Computed values

CuBTeSe [#9] by hybrid DFT (HSE06) → theoretical band gap 2.0 eV
GaAs by hybrid DFT (HSE06) → theoretical band gap 1.3 eV; vs experiment: band gap 1.35 eV (cubic)
SrIrSnH2 [#194] by DFT (r2SCAN) → theoretical band gap 0.0 eV
monoclinic SF6 by hybrid DFT (HSE06) → theoretical band gap 9.2 eV
Sr2PdO3 [#71] by hybrid DFT (HSE06) → theoretical band gap 2.1 eV
Ag2BeGeS4 [#82] by DFT (r2SCAN) → theoretical band gap 1.9 eV
MgGeO3 [#61] by hybrid DFT (HSE06) → theoretical band gap 5.0 eV; vs experiment: optical gap 5.68 eV (polycrystal, 295 K, diffuse reflectance)
Li2MgGeS4 [I-4] by G0W0 with spin-orbit coupling → theoretical band gap 5.0 eV
KAuSn [C2/m] by DFT (r2SCAN) → theoretical band gap 0.0 eV
MnIrCl6 [#5] by DFT (r2SCAN) → theoretical band gap 0.0 eV
RbPt2Se3 [#166] by hybrid DFT (HSE06) → theoretical band gap 1.7 eV
ZrTi2Bi [Cmcm] by r2SCAN+rVV10 → theoretical band gap 0.0 eV